Calculated properties

C<sub>4</sub>H<sub>12</sub>I<sub>2</sub>CuN<sub>20</sub> (P4nc) by r2SCAN+D3(BJ)-ATM → volume 12 Å³/atom
Bi<sub>3</sub>Se<sub>4</sub> (R-3m), -2% (0001) biaxial strain by r2SCAN+D3(BJ) → volume 29 Å³/atom; vs experiment: unstrained Bi3Se4 (R-3m): volume = 29.67 Å³/atom (diffraction)
Sr2Cr3O3S2 (Pbam) by PBEsol → volume 15 Å³/atom
C<sub>7</sub>H<sub>6</sub>Cl<sub>4</sub>N<sub>2</sub>O<sub>2</sub> (Cc), at a pressure of 2 GPa by HSE06+D3 → volume 12 Å³/atom; vs experiment: C7H6Cl4N2O2 (Cc) at ambient pressure: volume = 13.28 Å³/atom (295 K, diffraction)